Simulation summary

Task: estimate the PBE+D3(BJ) result for a freestanding sheet of ZrHf2S6 (No. 148) (2-layer).
Answer: electron affinity χ 5.26 eV

Task: estimate the DFT-PBEsol result for a freestanding sheet of MoSTe (remark: doubtful).
Answer: electron affinity χ 4.74 eV

Task: estimate the DFT-PBEsol result for the AgNaClBr(11-20) surface (No. 160) (4.1 Å thin film).
Answer: electron affinity χ 3.14 eV

Q: What does rVV10 give for the AlGa2Sb3(100) surface (No. 44) (4.3 Å thin film)?
A: The electron affinity χ is 3.97 eV.

Q: What does HSE06@PBE give for a freestanding sheet of ordered Hf0.5Zr0.5Te0.75Se0.75S0.5?
A: The electron affinity χ is 4.72 eV.

Q: What does PW91 give for the ordered Sn0.5Ge0.5O2(010) surface (No. 65) (13.3 Å thin film)?
A: The electron affinity χ is 6.66 eV.

Q: What does SCAN give for the (110) surface of gallium phosphide (GaP) (7.7 Å thin film)?
A: The electron affinity χ is 4.18 eV.
Measurements on the (110) surface of GaP (F-43m) find an electron affinity of 3.74 eV ((110) face, photoemission ionisation energy less the band gap).

Q: What does HSE06@PBE give for a freestanding sheet of lead(II) iodide (PbI2) (No. 186) (1L)?
A: The electron affinity χ is 3.53 eV.

Task: estimate the rSCAN result for the α-quartz germania(0001) surface (9.5 Å thin film).
Answer: electron affinity χ 4.77 eV

Q: What does DFT-PBE give for the ordered Mg0.5Zn0.5Te(11-20) surface (No. 156) (4.5 Å thin film)?
A: The electron affinity χ is 3.05 eV.

Q: What does DFT (LDA) give for a freestanding sheet of tellurantimony (antimony(III) telluride) (3-layer)?
A: The electron affinity χ is 4.65 eV.

Q: What does DFT (LDA) give for a (110) film of GaAs (about 8 Å thick, with Sb for the outermost As)?
A: The electron affinity χ is 4.19 eV.

Q: What does PBE+D3(BJ) give for the B3N2P(010) surface (No. 8) (6.7 Å thin film)?
A: The electron affinity χ is 5.35 eV.

Task: estimate the DFT-PBEsol result for the ordered Ga0.75Al0.25Sb(11-20) surface (No. 156) (4.3 Å thin film).
Answer: electron affinity χ 3.87 eV

Q: What does r2SCAN+rVV10 give for a freestanding sheet of CdI2-type tin diselenide (2-layer)?
A: The electron affinity χ is 5.36 eV.
As measured, SnSe2 (P-3m1) has an electron affinity of 5.18 eV (n-type).

Task: estimate the DFT-r2SCAN result for a freestanding sheet of ordered As2Se2.5S0.5.
Answer: electron affinity χ 3.70 eV

Task: estimate the DFT (LDA) result for a freestanding sheet of WSSe (No. 164) (3-layer) (remark: doubtful).
Answer: electron affinity χ 4.60 eV

Q: What does DFT-PBE give for a (0001) film of SiO2 (about 7 Å thick, with S for the outermost O)?
A: The electron affinity χ is 4.36 eV.

Q: What does r2SCAN+D3(BJ) give for a freestanding sheet of ordered In0.75Ga0.25Te (No. 6) (3-layer) (remark: doubtful)?
A: The electron affinity χ is 4.21 eV.

Q: What does DFT-HSE06 give for a freestanding sheet of TiZnAs2S8 (No. 5) (2-layer)?
A: The electron affinity χ is 5.25 eV.

Task: estimate the DFT (LDA) result for the ordered Cd0.5Hg0.5S0.5Se0.5(11-20) surface (No. 156) (4.2 Å thin film).
Answer: electron affinity χ 4.15 eV

Q: What does DFT-r2SCAN give for the (010) surface of In3AsSb2 (Imm2) (20.7 Å film)?
A: The electron affinity χ is 4.38 eV.

Task: estimate the TPSS result for the Al3P2As(010) surface (No. 44) (11.7 Å thin film).
Answer: electron affinity χ 4.45 eV

Task: estimate the DFT-PBE result for the (11-20) surface of scandium aluminate (ScAlO3) (No. 161) (10.2 Å thin film).
Answer: electron affinity χ 2.78 eV

Task: estimate the PBEsol+D3 result for the (110) surface of zinc-blende ZnS (F-43m) (7.6 Å film).
Answer: electron affinity χ 3.60 eV
As measured, the (110) surface of ZnS (F-43m) has an electron affinity of 3.8 eV ((110) face, photoemission ionisation energy minus band gap).

Q: What does DFT-HSE06 give for the rutile hafnia(001) surface (4.8 Å thin film)?
A: The electron affinity χ is 1.88 eV.
As measured, HfO2 (phase not stated) has an electron affinity of 2.5 eV.

Q: What does DFT-PBEsol give for the ordered Mg0.2Zn0.8Te(11-20) surface (No. 160) (8.7 Å thin film)?
A: The electron affinity χ is 3.38 eV.

Task: estimate the rSCAN result for the 2H-aluminum phosphide(11-20) surface (15.5 Å thin film).
Answer: electron affinity χ 3.80 eV

Task: estimate the r2SCAN+rVV10 result for the (110) surface of zinc-blende InP (F-43m) (16.6 Å film).
Answer: electron affinity χ 4.04 eV
In the lab, it shows an electron affinity of 4.38 eV (single crystal, (110) face, photoelectric threshold minus gap).

Task: estimate the rev-vdW-DF2 result for a sheet of PbSnO2 (P21/m) (2 layers).
Answer: electron affinity χ 3.06 eV

Q: What does DFT-PBE give for the (100) surface of InGa2PAs2 (Imm2) (4.0 Å film)?
A: The electron affinity χ is 3.65 eV.

Q: What does DFT (LDA) give for a freestanding sheet of scandium(III) telluride (Sc2Te3) (No. 166) (1L)?
A: The electron affinity χ is 5.02 eV.